With DFT-LDA, we obtain for hexagonal AsCdTb (space group P-6m2) a net moment of 2.10 μB per atom.

Calculations on K3CuMnO4 (space group Cmcm) with PBE+U yield a net moment of 0.44 μB per atom.

Calculations on monoclinic F3FeO3V2 (space group P21) with PBE+U yield a net moment of 0.78 μB per atom.

Calculations on rhombohedral FeLiMn2O6 (space group R3) with HSE yield a net moment of 0.10 μB per atom.

Calculations on tetragonal Co6FeMn (space group P4/mmm) (-1.6% biaxial strain in the (110) plane) with GGA-PBE (remark: doubtful) yield a net moment of 0.88 μB per atom.

With GGA-PBE, we obtain for Ti6Ni16Si7 (space group Fm-3m) a net moment of 0.00 μB per atom.

Calculations on clinopyroxene CaCoO6Si2 (+2% uniaxial strain along [010]) with PBEsol+U yield a net moment of 0.30 μB per atom.

Calculations on orthorhombic FeNiPdPt (space group Pmmm) (+1.5% biaxial strain in the (010) plane) with LAK yield a net moment of 1.27 μB per atom.

Calculations on tetragonal Sb2SrV (space group I4/mmm) with optB88-vdW (remark: not the ground state) yield a net moment of 0.13 μB per atom.

With GGA-PBE, we obtain for hexagonal GaMnPt (space group P63/mmc) (-2.4% biaxial strain in the (0001) plane) a net moment of 1.07 μB per atom. In experiments on unstrained GaMnPt (Ni2In type, P63/mmc), the saturation moment per atom is 0.8767 μB (powder, 4 K, VSM magnetometry).

Calculations on orthorhombic Co2Ge2Na2O7 (space group Ama2) with r²SCAN yield a net moment of 0.00 μB per atom.

With GGA-PBEsol, we obtain for orthorhombic C4Cr3Nb (space group Pmmm) a net moment of 0.53 μB per atom.

Calculations on Pb2FeTaO6 (space group Fm-3m) (+1% uniaxial strain along [111]) with GGA-PBEsol (remark: not the ground state) yield a net moment of 0.50 μB per atom.

Calculations on trigonal SnTe4V (space group P3m1) (spins alternating (10-10) planes) with PBE+D3(BJ) yield a net moment of 0.00 μB per atom.

Calculations on IrMoO4 (space group Cmmm) with r2SCAN+rVV10 (remark: not the ground state) yield a net moment of 0.18 μB per atom.

With GGA-PBEsol, we obtain for CoCu (space group P-6m2) (+0.75% biaxial strain in the (10-10) plane) a net moment of 0.78 μB per atom.

Calculations on Ti2CoSi (space group F-43m) (-1% biaxial strain in the (001) plane) with r²SCAN yield a net moment of 0.75 μB per atom.

Calculations on L10 MnNi (at 9 GPa) with r²SCAN yield a net moment of 0.00 μB per atom.

With GGA-PBE, we obtain for rhombohedral AgBr2Co (space group R3m) a net moment of 0.51 μB per atom.

With HSE, we obtain for orthorhombic CrNbO4 (space group Cmmm) (spins alternating (001) planes) a net moment of 0.00 μB per atom.

Calculations on 1T-CrTe2 (space group P-3m1) with rSCAN yield a net moment of 0.85 μB per atom. Measurements on it find a saturation moment per atom of 0.5667 μB.

Calculations on BaRuO2S (space group P4/mmm) with r²SCAN (remark: doubtful) yield a net moment of 0.50 μB per atom.

Calculations on CoPtNi2 (space group P2/m) with GGA-PBE yield a net moment of 0.84 μB per atom.

With RPBE, we obtain for rhombohedral FeMnO6Ti2 (space group R3) (remark: not the ground state) a net moment of 0.90 μB per atom.